formula; symmetry; system; experiment; method; atomic volume [Å³ per atom]
YNiSb; F-43m; +2.4% biaxial strain in the (001) plane; unstrained YNiSb (F-43m): volume = 20.96 Å³/atom (diffraction); DFT (PBE); 22.4
6H-SiC; P63mc; +1.5% uniaxial strain along [0001]; unstrained SiC (6-layer polytype, P63mc): volume = 10.36 Å³/atom (diffraction); PET-OMat-S (machine-learned potential); 10.6
Na2BrCl; P4/mmm; -; -; DFT (PBEsol); 24.0
TiTa₃C₄; Pm3̄m, #221; -; -; r2SCAN meta-GGA; 10.9
Pd₂Ti; I4/mmm, #139; -; -; DFT (PBE); 15.6
bcc W; -; +2% biaxial strain parallel to (111); unstrained W (Im-3m): volume = 15.85 Å³/atom (298 K, diffraction); DFT-LDA; 15.9
zinc-blende BP; -; -1.5% biaxial strain parallel to (001); unstrained BP (F-43m): volume = 11.68 Å³/atom (diffraction); r2SCAN meta-GGA; 11.4
ceria (CeO₂); Fm3̄m, #225; -; volume = 13.18 Å³/atom (298 K, diffraction); SevenNet-0 (machine-learned potential); 13.6
PtS; P4₂/mmc, #131; 4 GPa; PtS (P42/mmc) at ambient pressure: volume = 18.36 Å³/atom (diffraction); PW91; 18.6
CdCa; R3̄m, #166; -; -; DFT (PBEsol); 26.8
A15 AuZr₃; -; -; volume = 20.64 Å³/atom (diffraction); EAM (force field); 23.0
zinc-blende GaP; F4̄3m, #216; -0.75% biaxial strain parallel to (001); unstrained GaP (F-43m): volume = 20.24 Å³/atom (diffraction); DFT (PBEsol); 19.9